monoclinic NbBiTe4 [P21/m], at 1 GPa
functional: rev-vdW-DF2
density of states within about 0.4 eV of the Fermi energy: 0.641 states/eV per atom

NaLaTi2O6 [Pmm2], at 5 GPa
functional: LDA
remark: doubtful
hole effective mass m$_h$* harmonically averaged over directions: 1.185 m_e

AlAs
functional: GFN1-xTB (tight binding)
atomic volume: 22 Å3/atom
measured: volume 22.67 Å³/atom (diffraction)

GaAs, -1.5% isotropic strain within the (001) plane
functional: GGA-PBEsol
remark: without LO-TO splitting
highest-frequency Γ mode without LO–TO splitting: 269 1/cm
measured: unstrained GaAs (F-43m): highest zone-centre phonon 268.2 cm⁻¹ (far-infrared ellipsometry)

SiC [Cm], -0.8% uniaxial strain along [010]
functional: MACE-MPA-0 (machine-learned potential)
elastic strain energy: 0.461 meV atom⁻¹
tension-positive uniaxial stress: -1.705 GPa

YSc$_2$InN$_4$ [R3m, No. 160], -0.75% isotropic strain within the (0001) plane
functional: GGA-PBE
elastic strain energy: 1.910 meV atom⁻¹
average in-plane normal stress (+ tensile, − compressive): -3.080 GPa

Co6ZrSiGe5 [P6mm]
functional: GGA-PBEsol
atomic volume: 13 Å3/atom

HfGeSi [F222, No. 22]
functional: PET-OMat-S (machine-learned potential)
compression modulus: 124 GPa

YPtSb [F$\bar{4}$3m, No. 216]
functional: CHGNet 0.3.0 (machine-learned potential)
lowest zone-center optical phonon frequency (negative if imaginary): 98.70 1/cm

wurtzite SiGe [P63mc], +3% biaxial strain in the (0001) plane
functional: Tersoff (force field)
atomic volume: 22 Å3/atom

Sr5Cd4Al [P4/mmm]
functional: SevenNet-l3i5 (machine-learned potential)
ΔH$_f$: -0.3 eV per atom

Sb$_2$SeTe$_2$, two-dimensional (2D) nanosheet
functional: LDA
computed smallest direct gap: 0.928 eV

GeWO5 [I4mm]
functional: GGA-PBE
lowest zone-center optical phonon frequency (negative if imaginary): -178.3 1/cm

Cu$_3$PS$_4$ [Pmc2$_1$, No. 26]
functional: GGA-PBEsol
ΔH$_f$: -0.2 eV per atom

LiC [Fm$\bar{3}$m, No. 225]
functional: GGA-PBEsol
remark: doubtful
⟨d$_{NN}$⟩: 2.103 Å
lattice parameter a: 4.207 Å
shortest Li–X distance (X any atom): 2.103 Å

CaMgB8 [Pmn21], -0.5% biaxial strain in the (001) plane
functional: GGA-PBE
atomic volume: 9 Å3/atom

β-GeBr$_4$, external pressure of 1 GPa
functional: LDA
electron band mass: 1.09 m_e

WReS2Se2 [P3m1]
functional: GGA-PBE
remark: doubtful: it includes the strain energy of another functional's geometry
ΔH$_f$: -0.4 eV per atom

ordered NbW$_{0.5}$Mo$_{0.5}$O$_4$ [Pmmm, No. 47]
functional: PET-OMat-S (machine-learned potential)
remark: doubtful: it relaxed to a cell whose proportions differ from the given one's by over 8%
compression modulus: 206 GPa

LuGaO$_3$ [P6$_3$/mmc, No. 194], uniaxial strain ε = -2.4% along [1$\bar{1}$00]
functional: PBE0@PBE
computed electronic band gap: 5.2 eV

B2 AuCd [Pm$\bar{3}$m, No. 221]
functional: LDA
atomic volume: 18 Å3/atom
measured: volume 18.30 Å³/atom (diffraction)

ordered AlP$_{0.5}$As$_{0.5}$ [R3m, No. 160]
functional: LDA
electron band mass: 0.32 m_e

ordered Hf$_{0.5}$Zr$_{0.5}$ [Cmmm, No. 65], external pressure of 4.5 GPa
functional: PET-OMAD-S (machine-learned potential)
atomic volume: 21 Å3/atom

SnPb$_2$S$_3$ [Immm, No. 71], +3% isotropic strain within the (001) plane
functional: GGA-PBEsol
lattice parameter a: 4.256 Å
unit cell dimension b: 6.025 Å
unit-cell parameter c: 12.13 Å
density ρ: 6.716 g/cm3
⟨d$_{NN}$⟩: 2.919 Å
smallest first-neighbour distance of lead: 2.942 Å

Ni$_3$Sn$_2$Sb$_2$ [C2/m, No. 12], +1% isotropic strain within the (001) plane
functional: GGA-PBE
longest Sn bond length in the first coordination shell: 2.988 Å
perpendicular strain ε$_⊥$ along the (001) normal: -0.934 %

galena (PbS) [Fm$\bar{3}$m, No. 225]
functional: GGA-PBEsol
lattice parameter a: 5.904 Å
density ρ: 7.723 g/cm3
⟨d$_{NN}$⟩: 2.952 Å
smallest first-neighbour distance of lead: 2.952 Å
longest Pb bond length in the first coordination shell: 2.952 Å
measured: a = 5.94 Å (300 K), density 7.5 g/cm³ (cubic)

TiTa$_6$ [R$\bar{3}$, No. 148]
functional: GGA-PBEsol
lattice parameter a: 12.26 Å
unit-cell parameter c: 2.820 Å
density ρ: 15.38 g/cm3
⟨d$_{NN}$⟩: 2.820 Å
smallest first-neighbour distance of tantalum: 2.820 Å
longest Ta bond length in the first coordination shell: 2.852 Å

TiTaRu$_2$ [P4/mmm, No. 123]
functional: GGA-PBEsol
atomic volume: 15 Å3/atom

cubic CsI
functional: HSE06@PBE
computed electronic band gap: 4.6 eV
measured: band gap 6.4 eV (B2 (CsCl type), at zero pressure)

Si$_3$C$_5$ [P$\bar{4}$3m, No. 215]
functional: GGA-PBEsol
atomic volume: 9 Å3/atom

TiTaAl$_6$ [C2/m, No. 12]
functional: r²SCAN
computed electronic band gap: 0.0 eV

Pt$_2$ZnCoO$_4$ [P2/m, No. 10]
functional: PET-MAD-S 1.6 (machine-learned potential)
atomic volume: 11 Å3/atom